DFT results

tetragonal Li₂Ag₃Ni₂F₁₀ (#139) by r²SCAN+U -> calculated Eg^dir 0.64 eV
orthorhombic aluminum tungstate (#60) by DFT-HSE06 -> calculated Eg^dir 6.25 eV, theoretical density 5.00 g/cc, energy relative to the most stable decomposition products -11 meV per atom [experiment: density 5080 kg/m³]
rhombohedral Li₅Ga₂Al₃O₁₀ (#160) by DFT-HSE06 -> calculated Eg^dir 6.29 eV
BaSrZr2O6 (Pmc21) by DFT-HSE06 -> calculated Eg^dir 5.04 eV
monoclinic RbTlO (#12) by DFT-HSE06 -> calculated Eg^dir 2.59 eV
rhombohedral Rb₂LiAlF₆ (#166), no spin by DFT-PBE -> calculated Eg^dir 7.13 eV
orthorhombic K₂PdTe₂ (#71) by DFT-HSE06 -> calculated Eg^dir 1.93 eV, theoretical density 4.43 g/cc
Mg(ClO4)2·2H2O (C2/m) by r²SCAN+rVV10 -> calculated Eg^dir 6.49 eV
tetragonal HgAl₂Te₄ (#121) by DFT-HSE06 -> calculated Eg^dir 1.94 eV
monoclinic Cs₃AuO₃ (#12) by DFT-HSE06 -> calculated Eg^dir 3.13 eV, theoretical density 6.14 g/cc, energy relative to the most stable decomposition products 27 meV per atom
monoclinic GeIrS (#14) by DFT-HSE06 -> calculated Eg^dir 1.56 eV
orthorhombic uranium trioxide (#63) by DFT-HSE06 -> calculated Eg^dir 3.89 eV [experiment: UO3 (P21): band gap 2.17 eV (experimental value quoted from Idriss)]
cubic Cs₂AgScCl₆ (#225) by DFT-HSE06 -> calculated Eg^dir 4.98 eV
SrTe2 (I4/mcm) by DFT-HSE06 -> calculated Eg^dir 2.07 eV
orthorhombic Na₂FeO₃ (#36) by r²SCAN+U -> calculated Eg^dir 0.64 eV
MgFe2F6 (P1) by r²SCAN+U -> calculated Eg^dir 3.27 eV